Calculated properties

## PtCu3 (Pm-3m, #221)
DFT (PBEsol) results
resistivity at 300 K: 3.4 μΩ cm
measured: resistivity 2.7 μΩ cm (ordered L1_2, 298 K, phonon part only, residual resistivity subtracted)

## IrO2 (P42/mnm, #136), +1% uniaxial strain parallel to [100]
DFT (PBEsol) results
resistivity at 300 K: 8.0 μΩ cm
measured: unstrained IrO2 (P42/mnm): resistivity 30 μΩ cm (295 K)

## Hf2Ti2CN (Pm, #6)
r2SCAN meta-GGA results
resistivity at 300 K: 27.8 μΩ cm

## ScIr2In (Fm-3m, #225)
DFT (PBEsol) results
resistivity at 300 K: 8.0 μΩ cm

## BaAuAl6 (P4/mmm, #123)
DFT (PBEsol) results
resistivity at 300 K: 15.9 μΩ cm

## Ru2PtNi (Cmmm)
r2SCAN meta-GGA results
resistivity at 300 K: 15.0 μΩ cm

## TaNb2Ge6 (C222, #21)
DFT (PBEsol) results
resistivity at 300 K: 49.2 μΩ cm

## CuAg (P-3m1, #164)
r2SCAN meta-GGA results
resistivity at 300 K: 3.4 μΩ cm